First-principles data

| crystal | space group | case | lab value | functional | result |
|---|---|---|---|---|---|
| Sn2ZrS4Se2 | P3m1, No. 156 | P = 3 GPa | - | HSE06+D3(BJ) | average volume per atom 21.1 Å3/atom |
| Rh4Mg3CaN4 | I-42m, No. 121 | - | - | r2SCAN | heat of formation -0.36 eV per atom |
| Tl2HSeBr | P21/m, No. 11 | - | - | r2SCAN | smallest first-neighbour distance of bromine 3.124 angstrom; largest Br–ligand distance in the first coordination shell 3.124 angstrom |
| MgGa2Se4 | I-4 | - | band gap 2.96 eV (defect chalcopyrite-like, tetragonal, powder, 300 K, UV-Vis-NIR diffuse reflectance) | HSE06 | calculated VBM–CBM gap 2.95 eV |